With PBEsol, we obtain for Zr2PdAuGa2 (P3m1) (50% unlike-species pairs, P3m1 ordering) a N(E) within ~0.4 eV of EF of 0.591 states/eV per atom. With AM05, we obtain for Hf4Pt4Zn3Cd (P-1) (biaxially strained by +2.4% in the (010) plane) a N(E) within ~0.4 eV of EF of 0.446 states/eV per atom. Calculations on Ba2CuB2O6 (R-3m) with PBEsol yield a N(E) within ~0.4 eV of EF of 0.206 states/eV per atom, a spin polarization near the Fermi level of -84.77 % and a maximum local spin moment of 0.644 μB. Calculations on Hf2AlO5 (Cmcm) (in the Ti2AlO5 lattice) with r2SCAN yield a N(E) within ~0.4 eV of EF of 0.125 states/eV per atom. With r2SCAN, we obtain for orthorhombic Cr2B (biaxially strained by +3.6% in the (001) plane) a N(E) within ~0.4 eV of EF of 0.797 states/eV per atom, a ΔE vs. the undeformed cell of 46.38 meV atom⁻¹ and an average in-plane stress (tensile positive) of 20.82 GPa. In the lab, unstrained UIr (P21/c) shows an ordered moment of 0.6 μB (for U). With PBEsol, we obtain for UIr (P21/c) (under uniaxial strain of +4.5% in the [010] direction) a N(E) within ~0.4 eV of EF of 2.475 states/eV per atom, a spin polarization near the Fermi level of 45.99 %, a maximum local spin moment of 1.253 μB, a ΔE vs. the undeformed cell of 7.129 meV atom⁻¹ and an applied uniaxial stress (σ > 0 for tension) of 2.739 GPa. With optPBE-vdW, we obtain for Mg3Pb3Cu4In4 (Cm) (38% unlike-species pairs, Cm ordering) a N(E) within ~0.4 eV of EF of 0.357 states/eV per atom. Calculations on Ca2LuPt7P3 (I-4m2) with BLYP yield a N(E) within ~0.4 eV of EF of 0.311 states/eV per atom. With r2SCAN, we obtain for MgCu2GeTe4 (Pmm2) a N(E) within ~0.4 eV of EF of 0.209 states/eV per atom and an E − E(I-42m ordering) of 23.95 meV atom⁻¹. With TPSS, we obtain for NbTaC2 (P3m1) a N(E) within ~0.4 eV of EF of 0.422 states/eV per atom. With r2SCAN, we obtain for TaNbCo4 (P-3m1) (38% unlike-species pairs, P-3m1 ordering) a N(E) within ~0.4 eV of EF of 1.204 states/eV per atom, a spin polarization near the Fermi level of -16.23 %, a maximum local spin moment of 1.771 μB and an E − E(P63mc ordering) of 0.265 meV atom⁻¹. Calculations on U2Cu4Sb5 (I4/mmm) with r²SCAN+SOC yield a N(E) within ~0.4 eV of EF of 0.605 states/eV per atom, a maximum local spin moment of 2.226 μB and a largest magnitude of the atomic orbital moment μL of 1.809 μB. With r²SCAN-L, we obtain for TaNb2WS8 (Imm2) a N(E) within ~0.4 eV of EF of 0.572 states/eV per atom. With rev-vdW-DF2, we obtain for Hf3TiSe5Te3 (P3m1) (under uniaxial strain of +2.4% in the [1-100] direction) a N(E) within ~0.4 eV of EF of 0.320 states/eV per atom, a ΔE vs. the undeformed cell of 4.286 meV atom⁻¹ and an applied uniaxial stress (σ > 0 for tension) of 2.229 GPa. Calculations on C10H4P2S2 (P21/c) with rVV10 (remark: doubtful: the k-mesh, or the interpolation on it, may be too coarse) yield a N(E) within ~0.4 eV of EF of 0.121 states/eV per atom. With r2SCAN, we obtain for InGaAlSb3 (P1) (P1 ordered phase) (remark: doubtful: the cells may differ in a second way, such as a distortion that only some of them made, so their differences needn't come from the stated change) a N(E) within ~0.4 eV of EF of 0.429 states/eV per atom. Calculations on Mo7Co6 (R-3m) with r²SCAN+rVV10 yield a N(E) within ~0.4 eV of EF of 0.961 states/eV per atom. With r2SCAN, we obtain for Pd2AuCuSn4 (P-31m) a N(E) within ~0.4 eV of EF of 0.351 states/eV per atom and an E − E(P-3m1 ordering) of 10.23 meV atom⁻¹. With r2SCAN, we obtain for W6Ni7 (R-3m) (+1.5% biaxial strain in the (0001) plane, other dimensions held) a N(E) within ~0.4 eV of EF of 1.066 states/eV per atom, a ΔE vs. the undeformed cell of 11.64 meV atom⁻¹ and an average in-plane stress (tensile positive) of 9.607 GPa. With LDA, we obtain for PtGeF4 (Pmn21) (in the NiGeF4 lattice) a N(E) within ~0.4 eV of EF of 0.487 states/eV per atom. With r2SCAN, we obtain for NbCu2CoAl2 (Pmma) (under uniaxial strain of -1% in the [010] direction) a N(E) within ~0.4 eV of EF of 0.532 states/eV per atom, a ΔE vs. the undeformed cell of 0.433 meV atom⁻¹ and an applied uniaxial stress (σ > 0 for tension) of -1.002 GPa. With WC, we obtain for Co4SiGe (Pmc21) a N(E) within ~0.4 eV of EF of 1.059 states/eV per atom, a spin polarization near the Fermi level of -6.57 % and a maximum local spin moment of 0.385 μB. Calculations on C18H8N4Te2 (C2/m) with r²SCAN+D3(BJ)-ATM yield a N(E) within ~0.4 eV of EF of 0.123 states/eV per atom. Calculations on Ta2Co5NiAl4 (I4/mmm) with HSE06 yield a N(E) within ~0.4 eV of EF of 0.280 states/eV per atom. With WC, we obtain for W3Si5C8 (P3m1) a N(E) within ~0.4 eV of EF of 0.367 states/eV per atom. With r2SCAN, we obtain for Sr3LiPd3 (Cmcm) (+1.8% [010]/[100] shear strain) a N(E) within ~0.4 eV of EF of 0.404 states/eV per atom, a ΔE vs. the undeformed cell of 0.578 meV atom⁻¹ and a shear component of the stress tensor of 0.407 GPa. With HSE06, we obtain for Au7AgCuSn3 (Imm2) a N(E) within ~0.4 eV of EF of 0.272 states/eV per atom. With r2SCAN, we obtain for VMoP2 (P63/mmc) a N(E) within ~0.4 eV of EF of 0.491 states/eV per atom. Calculations on Ta16AlGa (C2/m) with PBEsol yield a N(E) within ~0.4 eV of EF of 0.942 states/eV per atom. Calculations on alpha-CV2 (under uniaxial strain of +2% in the [100] direction) with PBEsol yield a N(E) within ~0.4 eV of EF of 0.676 states/eV per atom, a ΔE vs. the undeformed cell of 3.809 meV atom⁻¹ and an applied uniaxial stress (σ > 0 for tension) of 6.186 GPa. With HSE12, we obtain for Ni4V2Ge5 (Ibam) a N(E) within ~0.4 eV of EF of 0.348 states/eV per atom. Calculations on Pt6GeSi2 (Cmmm) with r2SCAN yield a N(E) within ~0.4 eV of EF of 0.256 states/eV per atom and an E − E(Fmmm ordering) of -3.330 meV atom⁻¹.